Li2In2GeS6 (Cc): calculated and measured properties

### Band gap
| source | value | notes |
|---|---|---|
| DFT-PBEsol | 1.91 eV | calculated |
| DFT-PBE | 2.02 eV | calculated |
| DFT-r2SCAN | 2.48 eV | calculated |
| G₀W₀@HSE06, on the r2SCAN structure | 3.96 eV | calculated |
| HSEsol | 3.04 eV | calculated |
| PBE0 | 3.87 eV | calculated |
| r2SCAN+rVV10 | 2.41 eV | calculated |
| SCAN | 2.42 eV | calculated |
| HSE06+D3 | 3.05 eV | calculated |
| r2SCANh, on the r2SCAN structure | 3.11 eV | calculated |
| PBEsol with ACBN0's U's, on the r2SCAN structure | 3.03 eV | calculated |
| DFT-HSE06 | 3.17 eV | calculated |
| B3LYP | 3.43 eV | calculated |
| DFT (LDA) | 1.78 eV | calculated |
| lab | 3.45 eV | - |

### Density
| source | value | notes |
|---|---|---|
| DFT-r2SCAN | 3.34 g/cm³ | calculated |
| r2SCAN+rVV10 | 3.42 g/cm³ | calculated |
| lab | 3.444 g/cm³ | monoclinic, calculated from X-ray cell |

### Volume
| source | value | notes |
|---|---|---|
| PBE0 | 23.09 Å³/atom | calculated |
| HSE06+D3 | 21.39 Å³/atom | calculated |
| DFT-HSE06 | 23.16 Å³/atom | calculated |
| DFT (LDA) | 21.26 Å³/atom | calculated |
| vdW-DF2 | 24.74 Å³/atom | calculated |
| RPBE | 25.11 Å³/atom | calculated |
| DFT-PBEsol | 22.25 Å³/atom | calculated |
| r2SCAN+rVV10 | 22.42 Å³/atom | calculated |
| revPBE | 24.83 Å³/atom | calculated |
| DFT-r2SCAN | 23 Å³/atom | calculated |
| BEEF-vdW | 23.79 Å³/atom | calculated |
| vdW-DF3-opt2 | 22.36 Å³/atom | calculated |
| DFT-PBE | 23.65 Å³/atom | calculated |
| rVV10 | 23.03 Å³/atom | calculated |
| lab | 22.29 Å³/atom | 296 K, diffraction |